{"compound": "WRe", "space_group": "Cmmm", "system": "+2% biaxial strain in the (100) plane", "method": "r²SCAN", "remark": "doubtful: differences from other cells or methods may come from unequal k-meshes, smearings or other settings; without LO-TO splitting", "highest-frequency Γ mode without LO–TO splitting [cm⁻¹]": 181}
{"compound": "Cs2Tl2Br3Cl3", "space_group": "Fmm2", "method": "MACE-MPA-0 (machine-learned potential)", "frequency of the lowest Γ-point optical mode (negative values denote imaginary frequencies) [cm⁻¹]": -29.12}
{"compound": "TiSi2O6", "space_group": "C222", "system": "(001) biaxial strain, ε∥ = +2%, ε⊥ = 0", "method": "GGA-PBE", "average nearest-neighbor distance [angstrom]": 1.665, "shortest bond length from Si to its first coordination sphere [angstrom]": 1.641, "longest Si–neighbour distance in the first coordination sphere [angstrom]": 1.648}
{"compound": "anti-CdI2-type Ti2O", "method": "GGA-PBE", "electronic density of states near the Fermi level (within about 0.2 eV) [states/eV per atom]": 0.367, "mean Fermi velocity ⟨vF⟩ [10⁵ m/s]": 3.755}
{"compound": "HfTaSi2O8", "space_group": "C2/m", "method": "PBE+D3(BJ)", "incompressibility [GPa]": 63}
{"compound": "Ta4MoS8", "space_group": "P-3m1", "method": "r²SCAN", "remark": "doubtful: it includes the strain energy of another functional's geometry", "enthalpy of formation [eV atom⁻¹]": -1.06}
{"compound": "Ga3NAs2", "space_group": "P3m1", "system": "-0.5% uniaxial strain along [0001]", "method": "MACE-MPA-0 (machine-learned potential)", "strain energy [meV per atom]": 0.179, "longitudinal stress in uniaxial tension (+) or compression (−) [GPa]": -0.596}
{"compound": "lithium gallium aluminum oxide (Li2GaAlO4)", "space_group": "C2/m", "method": "PBE+D3", "CBM effective mass [m0]": 0.47}
{"compound": "CoCrS2Br2", "system": "sheet", "method": "GGA-PBE", "net magnetization [μ_B/atom]": 0.49}
{"compound": "indium gallium aluminum sulfide (InGaAl2S6)", "space_group": "P-3m1", "method": "LDA", "enthalpy of formation [eV atom⁻¹]": -0.90}
{"compound": "CdZnSSe", "space_group": "Pmc21", "system": "+2.4% strain applied along the [010] axis", "method": "GGA-PBEsol", "frequency of the lowest Γ-point optical mode (negative values denote imaginary frequencies) [cm⁻¹]": 35.79}
{"compound": "B2 TiRu", "space_group": "Pm-3m", "system": "uniaxially strained by +3% along [001], zero transverse strain", "method": "GGA-PBE", "frequency of the lowest Γ-point optical mode (negative values denote imaginary frequencies) [cm⁻¹]": 201.1}
{"compound": "Sn2BiSb3Te8", "space_group": "Cm", "system": "+1.5% equibiaxial strain in (100)", "method": "HSE06@PBE", "remark": "doubtful: the step to a band edge, which was taken from another method's bands, may not hold here", "theoretical direct band gap [eV]": 0.229}
{"compound": "magnesium silver antimonide (Mg14AgSb)", "space_group": "P-6m2", "method": "SevenNet-l3i5 (machine-learned potential)", "enthalpy of formation [eV atom⁻¹]": -0.05}
{"compound": "ordered Cd0.5Hg0.5Se", "space_group": "P3m1", "system": "-1% equibiaxial strain in (0001)", "method": "HSE", "theoretical band gap [eV]": 0.59}
{"compound": "Co6Ag", "space_group": "P-3m1", "method": "LDA", "net magnetization [μ_B/atom]": 1.33}
{"compound": "ordered PdGe0.25Si0.75", "space_group": "Pm", "system": "-2% equibiaxial strain in (010)", "method": "GGA-PBE", "mean atomic volume [Å3/atom]": 15.3}
{"compound": "YAlPAs", "space_group": "Pmm2", "method": "PET-OMat-S (machine-learned potential)", "mean atomic volume [Å3/atom]": 27.1}
{"compound": "NbMnB4", "space_group": "Pmmm", "system": "-3% uniaxial strain along [010]", "method": "GGA-PBEsol", "net magnetization [μ_B/atom]": 0.00}
{"compound": "Ti2S2SeTe", "system": "free-standing 2D crystal, in the Zr2S2SeTe lattice", "method": "r²SCAN", "remark": "doubtful", "ionization energy [eV]": 5.31}
{"compound": "half-Heusler LiZnP", "method": "revPBE", "remark": "doubtful", "CBM effective mass [m0]": 0.13}
{"compound": "yttrium chromium oxide (YCrO4)", "space_group": "I41/a", "system": "-2% equibiaxial strain in (001)", "lab value": "unstrained YCrO4 (I41/a): a = 5, c = 11.259 Å (synchrotron powder XRD)", "method": "GGA-PBE", "lattice constant a [angstrom]": 4.939, "c-axis length [angstrom]": 11.57, "theoretical density [g/cm³]": 4.821, "average nearest-neighbor distance [angstrom]": 1.812, "shortest bond length from Y to its first coordination sphere [angstrom]": 2.306, "longest Y–neighbour distance in the first coordination sphere [angstrom]": 2.433}
{"compound": "Ga2AlSbAs2", "space_group": "I-4m2", "method": "PET-MAD-S 1.6 (machine-learned potential)", "mean atomic volume [Å3/atom]": 24.8}
{"compound": "rock-salt HfN", "space_group": "Fm-3m", "method": "GGA-PBE", "electronic density of states near the Fermi level (within about 0.2 eV) [states/eV per atom]": 0.304, "mean Fermi velocity ⟨vF⟩ [10⁵ m/s]": 10.90}